Computed values

rock-salt YN (space group Fm-3m), +1.6% biaxial strain in the (001) plane
functional: DFT-PBEsol
volume: 14.6 A^3/atom
observed: unstrained YN (Fm-3m): volume 14.50 Å³/atom (diffraction)